DFT results

* AsI3 in R-3, no. 148: HSEsol computed energy gap 2.89 eV; vs experiment: band gap 2.31 eV (90 K, indirect, optical absorption)
* otavite (CdCO3) in R-3c, no. 167: vdW-DF3-opt2 computed energy gap 2.79 eV
* rock-salt MnO in Fm-3m: hybrid DFT (HSE06) computed direct band gap 3.61 eV
* NbN in Fm-3m: RPBE E_f -0.78 eV atom⁻¹; vs experiment: NbN (phase not stated): formation enthalpy -237.7 kJ/mol (298 K)
* PbBrF in P4/nmm: r2SCAN0, Reuss's bound, as under hydrostatic pressure bulk modulus 33 GPa
* inverse spinel CoGa2O4 in Imma, no. 74: r2SCANh lattice parameter a 5.765 Å, unit-cell parameter b 5.909 Å, lattice parameter c 8.334 Å
* rutile NiF2 in P42/mnm: revPBE bulk modulus 94 GPa; vs experiment: bulk modulus 120.7 GPa (adiabatic)
* 9R-BaRuO3: LAK spin contribution to the Ru magnetic moment 1.25 Bohr magnetons
* bcc K: DFT (r2SCAN) aggregate shear modulus 1.28 GPa, polycrystalline elastic modulus E 3.41 GPa, isotropic Poisson's ratio 0.336, elastic stiffness constant C11 4.0 GPa, elastic stiffness constant C12 3.2 GPa, elastic stiffness constant C13 3.2 GPa; vs experiment: shear modulus 1.3 GPa (bcc), Young's modulus 3.53 GPa (bcc), Poisson's ratio 0.35 (bcc), C11 3.7 GPa (300 K), C12 3.15 GPa (single crystal)
* CeRu2Si2 in I4/mmm: revPBE spin contribution to the Ce magnetic moment 0.49 Bohr magnetons
* spinel HgCr2S4: DFT (r2SCAN) crystal cohesive energy 3.59 eV atom⁻¹
* La5Ge3 in P6_3/mcm, no. 193: rVV10 spin contribution to the La magnetic moment 0.00 Bohr magnetons
* Sr2InNbO6 in P21/c: HSE06+D3 computed direct band gap 5.59 eV
* OsTe2 in Pa-3, no. 205, on the HSE06 structure: PBEsol with ACBN0's U's computed energy gap 0.24 eV
* cubic Laves phase LaRh2: r2SCANh total magnetic moment per atom 0.00 μB/atom
* PbVO3Cl in Pnma, no. 62: revPBE (remark: it relaxed far from the starting structure) E_f -1.80 eV atom⁻¹
* B6P in R-3m, no. 166: DFT-PBEsol computed energy gap 2.39 eV; vs experiment: band gap 3.35 eV
* Heusler Co2FeGe in Fm-3m: B3LYP cell volume per atom 12.1 Å^3/atom
* TmNi2B2C in I4/mmm: revPBE (remark: 4f moments left out) total magnetic moment per atom 0.00 μB/atom
* B2 YIr: vdW-DF2 spin contribution to the Ir magnetic moment 0.00 Bohr magnetons
* rock salt MgS: HSEsol TO phonon wavenumber at the Brillouin zone centre 245 1/cm; vs experiment: zone-centre TO phonon 251 cm⁻¹ (NaCl type)
* GdAg2 in I4/mmm, no. 139: DFT-PBEsol spin contribution to the Gd magnetic moment 7.00 Bohr magnetons
* Heusler Ru2HfSn: OFR2 E_f -0.62 eV atom⁻¹
* pyrite-type SiAs2 in Pa-3: DFT-PBEsol E_f -0.02 eV atom⁻¹; vs experiment: SiAs2 (Pbam): formation enthalpy -11.1 kJ/mol, or -0.03835 eV/atom (298 K, direct synthesis drop calorimetry)